formula & space group & case & method & result & experiment \\
\hline
cuprous fluoride & Fm$\bar{3}$m, no. 225 & - & GGA-PBEsol & ρ 6.101 g cm⁻³; average distance from each atom to its closest neighbor 2.240 Å; cell parameter a 4.479 Å; ⟨d⟩ from the Cu site to its 6 NNs 2.240 Å & - \\
BaO$_9$Sr$_2$Ti$_3$ & P$\bar{3}$m1, no. 164 & - & GGA-PBEsol & G$_{VRH}$ 116.4 GPa; E$_{VRH}$ 288.4 GPa; single-crystal elastic constant C11 341.5 GPa; single-crystal elastic constant C12 106.3 GPa; single-crystal elastic constant C13 105.0 GPa & - \\
CaCu5-type LaCu5 & P6/mmm & - & SevenNet-l3i5 (machine-learned potential) & volume per atom 15.8 Å^3/atom & - \\
2H-aluminum nitride & - & - & GW (G0W0@PBE) & calculated E$_g$^dir 5.980 eV & band gap 6.2 eV (wurtzite, 300 K, direct) \\
boron nitride & Fmm2, no. 42 & -3% uniaxial strain along [001] & DFT-LDA & calculated E$_g$^dir 4.477 eV & BN (hexagonal (h-BN), P63/mmc): smallest direct gap 6.4 eV (film, 300 K, photocurrent spectroscopy) \\
fluorite-type PtSn2 & Fm-3m & - & DFT-LDA & single-crystal elastic constant C44 18.43 GPa & - \\
Ge$_4$Si$_7$Sn & Cm, no. 8 & - & r²SCAN & cell parameter a 14.73 Å; b lattice parameter 3.946 Å; unit-cell parameter c 9.462 Å; ρ 3.807 g cm⁻³; average distance from each atom to its closest neighbor 2.391 Å; β (conventional cell) 106.1 ° & - \\
Hf$_5$N$_6$Zr & P$\bar{3}$m1, no. 164 & - & GGA-PBE & mean density of states in a window of roughly ±0.4 eV centred on E$_F$ 0.320 states/eV per atom & - \\